Calculated properties

PBE+D3(BJ) gives ReSnS2Se2 [P3m1, #156] (-1% uniaxial strain along [11-20]) a lattice constant a of 3.497 Å, a c-axis length of 11.93 Å, a volumetric mass density of 6.988 g/cm3, a mean NN distance of 2.525 Å, a distance from tin to the closest atom in its first coordination shell of 2.552 Å and a largest Sn–ligand distance in the first coordination shell of 2.729 Å.

vdW-DF-C09 gives Rh3Co [Cmmm, #65] (on the lattice of CoCu3) a calculated band-gap energy of 0.00 eV.

PET-OMAD-S (machine-learned potential) predicts that Hf6CN5 [C2/m, #12] has a Hill shear modulus of 164.7 GPa, an E_VRH of 408.5 GPa, a Poisson's ratio (Voigt–Reuss–Hill average) of 0.240, a polycrystalline P-wave velocity of 5.893 km/s, an isotropic aggregate VS of 3.447 km/s and a Debye temperature derived from elastic moduli of 504.1 K.

PBE predicts that Zn4Mn3Ta [Cmmm, #65] has a magnetic moment of 0.98 Bohr magnetons per atom.

PBEsol gives PbSb2O6-type SrSb2O6 [P-31m, #162] (-3% uniaxial strain along [0001]) a lattice constant a of 5.331 Å, a c-axis length of 5.218 Å, a volumetric mass density of 5.523 g/cm3, a mean NN distance of 2.062 Å, a distance from oxygen to the closest atom in its first coordination shell of 2.006 Å and a largest O–ligand distance in the first coordination shell of 2.006 Å. Experimentally, unstrained SrSb2O6 (P-31m) has a = 5.272, c = 5.366 Å (294 K, diffraction).

PET-MAD-S 1.6 (machine-learned potential) predicts that Ga3PAs2 [P3m1, #156] (+0.5% biaxial strain in the (0001) plane) has a minimum optical phonon frequency ω_min at the Γ point (imaginary modes negative) of 58.68 cm⁻¹.

PBE+D3 predicts that Al3AsSb2 [P3m1, #156] (-2% biaxial strain in the (10-10) plane) has an average electron effective mass of 0.12 mₑ.

HSE06 predicts that a 2D form of YSb3Te6 (on the lattice of BiSb3Te6) has a calculated band-gap energy of 1.25 eV.

vdW-DF-cx predicts that Rh2P [Fm-3m] has a N(E) within ~0.2 eV of EF of 0.322 states/eV per atom, a mean magnitude of the group velocity on the Fermi surface of 8.519 10⁵ m/s, a Hill shear modulus of 89.03 GPa, an E_VRH of 237.7 GPa, a c11 of 485.6 GPa and a c12 of 116.7 GPa.

PET-OMAD-S+D3(BJ) (machine-learned potential) gives GaN (+2.4% biaxial strain in the (10-10) plane) a strain energy of 14.57 meV atom⁻¹ and an avg. in-plane stress (+ = tension) of 8.422 GPa.

PBEsol predicts that CaCdC2O6 [R-3] (+1% biaxial strain in the (10-10) plane) (remark: doubtful) has a hole effective mass (harmonic mean over directions) of 1.931 mₑ.

PBEsol predicts that Sc3TaO7 [C2221] (-0.8% biaxial strain in the (010) plane) has an average electron effective mass of 1.59 mₑ.

MACE-MPA-0+D3(BJ) (machine-learned potential) gives Zn3Mg2O5 [Imm2, #44] (+0.5% biaxial strain in the (010) plane) a strain energy of 0.422 meV atom⁻¹ and an avg. in-plane stress (+ = tension) of 1.113 GPa.

PBEsol predicts that InScZnO4 [R3m] (-1.5% uniaxial strain along [1-100]) has a strain averaged over the two transverse directions of 0.595 %.

PBE+D3(BJ) gives ZrTe2 [P-3m1, #164] (+1% biaxial strain in the (0001) plane, other dimensions held) a mean NN distance of 2.889 Å, a distance from tellurium to the closest atom in its first coordination shell of 2.889 Å and a largest Te–ligand distance in the first coordination shell of 2.889 Å.

PBE gives Ga5InP3As3 [P3m1, #156] (at 4.5 GPa) a calculated minimum direct band gap of 0.826 eV.

SevenNet-l3i5 (machine-learned potential) gives Nb2CN [Pmm2, #25] (-1% biaxial strain in the (100) plane) a strain energy of 3.869 meV atom⁻¹ and an avg. in-plane stress (+ = tension) of -5.450 GPa.

LDA predicts that cubic Laves phase Au2Na (remark: doubtful: it includes the strain energy of another functional's geometry) has a formation enthalpy of -0.29 eV atom⁻¹.

PBEsol gives NiIrCo6 [P-6m2, #187] a formation enthalpy of 0.00 eV atom⁻¹.

MACE-MPA-0 (machine-learned potential) predicts that TiMg2SiO6 [R3, #146] (+1% uniaxial strain along [0001]) has a cell volume per atom of 9.9 Å3/atom.

PET-OMat-S (machine-learned potential) gives Co3NiSi8 [Pm-3m] a Hill shear modulus of 59.08 GPa, an E_VRH of 157.9 GPa, a c11 of 218.1 GPa, a c12 of 131.4 GPa and a c44 of 72.73 GPa.

LDA gives TiZrPb2O6 [P4/mmm, #123] (at 9 GPa) (remark: doubtful) an average electron effective mass of 0.67 mₑ.

PET-MAD-S 1.6 (machine-learned potential) gives HgSrTe2 [R-3m, #166] a cell volume per atom of 33.2 Å3/atom.

HSE03 gives Pb4SSe3 [Imma, #74] a calculated band-gap energy of 0.55 eV.